DFT results

Within DFT (r2SCAN), titanium(IV) carbonate (P21/c) is found to have a calculated direct band gap of 2.38 eV. Sc2InS (R-3m) was studied in DFT (r2SCAN), where its surface energy of the most stable facet and termination equals 0.82 J m⁻² and its work function of the most stable termination of the lowest-energy surface equals 3.37 eV. Within DFT (r2SCAN), K2Al2Sb2O7 (P-3m1) is found to have a self-trapped electron level depth of 1.25 eV and an energy gain on self-trapping of an excess electron of 0.28 eV. Within r2SCAN+rVV10, Tm3PtAg2 (P-3m1) is found to have a bulk modulus B of 100 GPa. Within DFT (r2SCAN), Ta2Ru (I4/mmm) is found to have a cell volume per atom of 16.5 Å³ per atom. Cu6VWSe8 (F-43m) was studied in r2SCAN+rVV10, where its magnetic moment per atom equals 0.06 Bohr magnetons per atom. MgZrO3 (R-3) was studied in DD-r2SCANH with spin-orbit coupling, where its DD-r2SCANH minimum direct gap minus fundamental gap equals 0.02 eV. Li2Cd3O4 (R-3m) (against: water) was studied in G₀W₀@r2SCAN, where its calculated electronic energy gap Eg in the G0W0 approximation equals 2.06 eV. Within r2SCAN0, SrZnZr7O16 (P1) is found to have a cell volume per atom of 12.5 Å³ per atom. CrTiN2 (R-3m) was studied in r2SCAN+rVV10, where its density equals 5.82 g cm⁻³, its E_hull (compound itself excluded from the hull) equals 30 meV/atom, its cohesive energy (E_coh) equals 6.01 eV per atom and its DOS(EF) equals 0.25 per eV per atom. In the lab, Pt2Al (Pmma) shows a formation enthalpy of -264 kJ/mol (quoted from the de Boer 1988 and Pretorius 1991 compilations). Within DFT (r2SCAN), Pt2Al (Pnma) is found to have a formation energy per atom of -0.90 eV per atom. InSe3 (P1) was studied in r2SCAN+rVV10, where its cell volume per atom equals 28.9 Å³ per atom. Within G0W0 with spin-orbit coupling, PZT 25/75 (I4mm) is found to have a calculated band gap of 3.43 eV. scandium orthoaluminate perovskite (Pnma) was studied in DD-r2SCANH, where its calculated band gap equals 7.66 eV. Within DFT (r2SCAN), ZrOsAs (Pnma) is found to have a density of 11.88 g cm⁻³, an E_hull (compound itself excluded from the hull) of 174 meV/atom, a cohesive energy (E_coh) of 6.27 eV per atom and a DOS(EF) of 0.54 per eV per atom. Within DFT (r2SCAN), the (121) surface of Nb5Ge4 (Pnma) is found to have a surface energy σ of 1.60 J m⁻². iron distannide (I4/mcm) was studied in DFT (r2SCAN), where its density equals 8.45 g cm⁻³, its E_hull (compound itself excluded from the hull) equals 124 meV/atom, its cohesive energy (E_coh) equals 3.60 eV per atom and its DOS(EF) equals 0.18 per eV per atom. As measured, SnS2 (P-3m1) has an electronic permittivity of 5.7 (along c, infrared reflectivity). SnS2 (Fd-3m) was studied in DFT (r2SCAN), where its r2SCAN-calculated ε_inf equals 6.36. Within a search for hops corrected in HSE06 (with a learned potential, which alone relaxed some or all structures), n = 3 Ruddlesden–Popper Sr4Ti3O10 (ion: Li, by: interstitial, directions: 1) is found to have a HSE06 migration barrier of interstitial Li along the lowest-energy path of 0.94 eV. Measurements on HoIrSi (Pnma) find a volume of 17.53 Å³/atom (diffraction). Within DFT (r2SCAN), HoIrSi (Pnma) is found to have a cell volume per atom of 17.6 Å³ per atom. Within DFT (r2SCAN), the LaMg6Sn2(112) surface (P4/mmm) is found to have a non-dissociative H2 adsorption energy with the r2SCAN functional of -0.17 eV. YFeAl4 (P21/m) was studied in DFT (r2SCAN), where its shear elastic modulus equals 58 GPa and its Young's modulus E equals 143 GPa. calcite-type aluminium orthoborate was studied in QSGW, where its calculated band gap equals 11.05 eV. Within DFT (r2SCAN), Cu2SnTeSe2 (Imm2) is found to have a bulk modulus B of 58 GPa.